DFT results

r²SCAN gives barium calcium lead oxide (BaCa₃Pb₂O₈) in Pm a calculated least direct gap of 2.13 eV.

HSE gives Ac1 C1 Cl1 N2 in P2₁/m a calculated least direct gap of 5.42 eV and a calculated band gap with spin-orbit coupling of 5.04 eV.

HSE gives Al1 H1 S1 in Pnnm a calculated least direct gap of 4.42 eV.

HSE predicts that cubic double perovskite barium yttrium niobate has a calculated least direct gap of 4.50 eV. In the lab, Ba2YNbO6 (Fm-3m) shows a band gap of 3.8 eV (powder, diffuse reflectance).

HSE gives gamma-indium sulphide in P3̄m1 a calculated least direct gap of 1.96 eV. Measurements on In2S3 (β, I41/amd) find a smallest direct gap of 2.03 eV (300 K, optical).

HSE predicts that MgCdTe2 in R3m has a calculated least direct gap of 2.15 eV and a calculated band gap with spin-orbit coupling of 1.86 eV.

HSE predicts that strontium gallium aluminum telluride (SrGaAlTe₄) in P4/nbm has a calculated least direct gap of 1.56 eV.

HSE predicts that Ag2 Al1 B1 O4 in I4̄ has a calculated least direct gap of 2.87 eV, a calculated band gap with spin-orbit coupling of 2.44 eV, a density of 6.05 g/cm³ and an energy above competing phases of 66 meV/atom.

HSE predicts that Bi2 Ge3 O9 in P6₃/m has a calculated least direct gap of 4.68 eV, a density of 6.00 g/cm³ and an energy above competing phases of 5 meV/atom.

HSE gives potassium tin arsenide (KSnAs) in P6₃mc a calculated least direct gap of 0.92 eV and a calculated band gap with spin-orbit coupling of 0.87 eV. Experiment gives KSnAs (P63mc) a band gap of 0.65 eV (powder, diffuse reflectance).

HSE gives Sr4Sb2Te in I-42d a calculated least direct gap of 2.00 eV, a calculated band gap with spin-orbit coupling of 1.79 eV, a density of 4.80 g/cm³ and an energy above competing phases of -23 meV/atom.

HSE predicts that TmGaS3 in Ama2 (remark: 4f levels left out) has a calculated least direct gap of 2.94 eV.

HSE predicts that Cu2ZnGeSe2S2 in C2 has a calculated least direct gap of 1.22 eV and a calculated band gap with spin-orbit coupling of 1.19 eV. As measured, Cu2ZnGeSe2S2 (alloy, I-4) has a band gap of 1.69 eV (film, external quantum efficiency edge).

HSE gives strontium zinc arsenide (SrZn₂As₂) in P3̄m1 a calculated least direct gap of 1.19 eV and a calculated band gap with spin-orbit coupling of 1.08 eV.

HSE gives thallium copper niobium sulfide (Tl₂CuNbS₄) in Fddd a calculated least direct gap of 2.66 eV and a calculated band gap with spin-orbit coupling of 2.40 eV.

HSE predicts that α-trisilicon tetranitride has a calculated least direct gap of 6.20 eV. When Si3N4 (P31c) is measured, the optical gap is 5.6 eV (powder, diffuse reflectance edge).

HSE gives magnesium zinc oxide (Mg₄ZnO₅) in I4/m a calculated least direct gap of 5.76 eV.

HSE gives sodium scandium bromide (Na₃ScBr₆) in P3̄1c a calculated least direct gap of 4.80 eV.

r²SCAN gives magnesium mercury cadmium selenide (MgHg₂CdSe₄) in I4̄2m a calculated least direct gap of 0.65 eV.

HSE gives lithium scandium oxide (Li₃ScO₃) in R3̄ a calculated least direct gap of 6.73 eV.

HSE gives 2H-lanthanum(II) bromide a calculated least direct gap of 1.66 eV.

HSE06+D3 gives AlSe in R3m a calculated least direct gap of 3.06 eV, a calculated band gap with spin-orbit coupling of 1.68 eV, a density of 3.68 g/cm³ and an energy above competing phases of 40 meV/atom.

HSE gives RbPbI3 in Pnma a calculated least direct gap of 3.20 eV.

HSE predicts that wolframite-type zinc tungsten oxide has a calculated least direct gap of 4.44 eV.

HSE gives indium selenide (InSe₃) in P1 a calculated least direct gap of 1.54 eV.

HSE predicts that paraelectric dipotassium selenate has a calculated least direct gap of 6.07 eV and a calculated band gap with spin-orbit coupling of 6.07 eV.

HSE gives bismuth oxytelluride in I4/mmm a calculated least direct gap of 1.72 eV.

HSE predicts that scheelite-type lanthanum orthoarsenate has a calculated least direct gap of 6.26 eV and a calculated band gap with spin-orbit coupling of 6.25 eV.

HSE predicts that barium tin sulfide (BaSnS₃) in Pnma has a calculated least direct gap of 2.01 eV, a calculated band gap with spin-orbit coupling of 1.77 eV, a density of 4.73 g/cm³ and an energy above competing phases of 24 meV/atom. As measured, BaSnS3 (monoclinic) has a density of 4.14 g/cm³ (experimental).

HSE gives Mg2AlCr3S8 in R-3m a calculated least direct gap of 3.14 eV.

HSE predicts that lutetium magnesium chromium sulfide (LuMgCrS₄) in Imma has a calculated least direct gap of 2.59 eV.

r²SCAN gives NaVF6 in C2/m a calculated least direct gap of 3.63 eV.